Simulation summary

rhombohedral Pd1 Ti1 (R-3m) by DFT-PBE -> Fermi-surface average of vF 3.038 10⁵ m/s, ΔE relative to the CsCl-type structure 100.4 meV atom⁻¹
orthorhombic tin disulfide (Imma) by MACE-MPA-0 (machine-learned potential) (remark: doubtful: it includes the strain energy of another functional's geometry) -> formation energy per atom -0.18 eV atom⁻¹ [experimental value: SnS2 (P-3m1): formation enthalpy -154 kJ/mol (298 K)]
trigonal ordered Si₀.₅Sn₀.₅ (P3m1) by DFT-PBEsol -> average DOS within approximately ±0.2 eV of the Fermi level 0.147 states/eV per atom
rhombohedral ordered Sn₀.₂₅Si₀.₇₅ (R3) by GFN1-xTB (tight binding) -> V/N 23.7 A^3/atom
L21 TiRu₂Al by DFT-PBE -> V/N 14.1 A^3/atom
orthorhombic B2 Fe3 Ta6 V3 (Imm2) by DFT-PBE -> largest local spin magnetic moment μ_spin 0.890 Bohr magnetons
tetragonal Hf1 N5 Nb4 (I4/mmm), -0.75% uniaxial strain along [001] by MACE-MPA-0 (machine-learned potential) -> elastic strain energy 0.774 meV atom⁻¹, uniaxial normal stress (compression negative) -2.914 GPa
cubic PbZrO3 (Pm-3m) by DFT-PBEsol -> crystal density 8.104 g/cm3, average distance from each atom to its closest neighbor 2.242 angstrom, cell length a 4.140 angstrom, avg. NN distance at the Zr site (6 neighbors) 2.070 angstrom [experimental value: density 7.9826 g/cm³ (cubic perovskite, 520 K, X-ray density from lattice constant), a = 4.16 Å (cubic perovskite, paraelectric, 523 K)]
delafossite PdCoO₂ (R-3m), +2.4% uniaxial strain along [11-20] by DFT-PBE -> elastic strain energy 3.943 meV atom⁻¹, uniaxial normal stress (compression negative) 5.276 GPa
monoclinic hafnium diselenide (P2₁/c), +2% biaxial strain in the (100) plane by HSE06@PBE -> theoretical lowest direct bandgap 1.687 eV [experimental value: unstrained HfSe2 (1T, P-3m1): smallest direct gap 2.02 eV (reflectivity)]
monoclinic Hf5 N6 Nb1 (P2/m) by DFT-PBEsol -> crystal density 13.22 g/cm3, average distance from each atom to its closest neighbor 2.221 angstrom, cell length a 5.492 angstrom, b 3.162 angstrom, unit-cell edge length c 7.736 angstrom, lattice parameter β (conventional cell) 90.05 deg
trigonal C1 S1 Sc2 (P3m1) by DFT (LDA) -> V/N 18.8 A^3/atom
trigonal ordered Ge₀.₂₅Si₀.₇₅O₂ (P3), at 1.5 GPa by HSE06@PBE -> theoretical Eg 6.79 eV
hexagonal aluminum nitride (P6₃/mmc), +1.5% uniaxial strain along [11-20] by PET-MAD-S 1.6 (machine-learned potential) -> lowest q = 0 optical phonon frequency ν_opt (minus sign if imaginary) 173.8 cm⁻¹
WGeSi (Cm), -3% uniaxial strain along [010] by SevenNet-l3i5 (machine-learned potential) -> elastic strain energy 5.457 meV atom⁻¹, uniaxial normal stress (compression negative) -3.876 GPa
cubic In1 Li2 Lu1 (Fm-3m) by PBEsol+D3(BJ) -> average DOS within approximately ±0.2 eV of the Fermi level 0.184 states/eV per atom, Fermi-surface average of vF 3.900 10⁵ m/s
KNbO3 (Pm-3m), +2.4% uniaxial strain along [111], other dimensions held by HSE03 -> theoretical lowest direct bandgap 2.973 eV
monoclinic O6 Sn1 Ti1 Zn2 (C2/m) by rigid-ion Morse (force field) -> Hill-averaged shear modulus GH 80.80 GPa, Young's modulus (Voigt–Reuss–Hill average) 205.0 GPa
cubic Hg1 Y1 (Pm-3m) by DFT (LDA) -> average DOS within approximately ±0.2 eV of the Fermi level 1.210 states/eV per atom, Fermi-surface average of vF 3.111 10⁵ m/s, Hill-averaged shear modulus GH 28.20 GPa, Young's modulus (Voigt–Reuss–Hill average) 76.13 GPa, C11 106.9 GPa, C12 73.15 GPa
tetragonal ordered Sr₀.₅Ba₀.₅TiO₃ (P4/mmm) by SevenNet-0 (machine-learned potential) -> V/N 12.7 A^3/atom
TiTaSiGe (Pmmm), +1% uniaxial strain along [100] by DFT-PBE -> V/N 16.0 A^3/atom
K2NiF4-type strontium orthotitanate, at 5 GPa by DFT-PBEsol -> relative volume change -3.287 %
monoclinic Ge1 Si2 (C2/m) by DFT-PBE -> crystal density 3.310 g/cm3, average distance from each atom to its closest neighbor 2.386 angstrom, cell length a 13.04 angstrom, b 3.937 angstrom, unit-cell edge length c 5.564 angstrom, lattice parameter β (conventional cell) 115.2 deg
Mg3ZnO4 (Pm-3m), +1.6% biaxial strain in the (001) plane, other dimensions held by DFT (LDA) -> theoretical lowest direct bandgap 3.136 eV
monoclinic Cu2 Hf1 O4 Sn1 (Cm) by MACE-MPA-0 (machine-learned potential) (remark: doubtful: it includes the strain energy of another functional's geometry) -> formation energy per atom -1.63 eV atom⁻¹
TiBiFe2O6 (R3), -0.75% uniaxial strain along [0001] by DFT-PBEsol (remark: not the ground state) -> cell length a 5.306 angstrom, unit-cell edge length c 14.08 angstrom, crystal density 6.741 g/cm3, average distance from each atom to its closest neighbor 1.981 angstrom, min. Fe–1NN distance 1.948 angstrom, first-shell Fe bond distance (max.) 2.174 angstrom
cubic Br8 Cd1 Na6 (Fm-3m) by PET-OMAD-S (machine-learned potential) -> formation energy per atom -1.53 eV atom⁻¹
Ni2PCl (P-4m2) by SevenNet-0 (machine-learned potential) (remark: doubtful: it relaxed to a cell whose proportions differ from the given one's by over 8%) -> V/N 16.2 A^3/atom
trigonal Al1 Ga1 In1 Sb3 (P3m1), +3.6% uniaxial strain along [11-20] by MACE-MPA-0 (machine-learned potential) -> V/N 32.3 A^3/atom
tetragonal Mg2 N2 Sr1 (P4mm), -1.5% uniaxial strain along [100], other dimensions held by DFT-PBEsol -> lowest q = 0 optical phonon frequency ν_opt (minus sign if imaginary) 60.31 cm⁻¹, average ε∞ 5.643, directionally averaged long-wavelength refractive index 2.376
monoclinic Al3 B1 N2 P2 (Pm) by DFT-PBEsol -> theoretical lowest direct bandgap 0.682 eV
orthorhombic Co1 Fe3 (Cmmm) by DFT (LDA) -> V/N 10.4 A^3/atom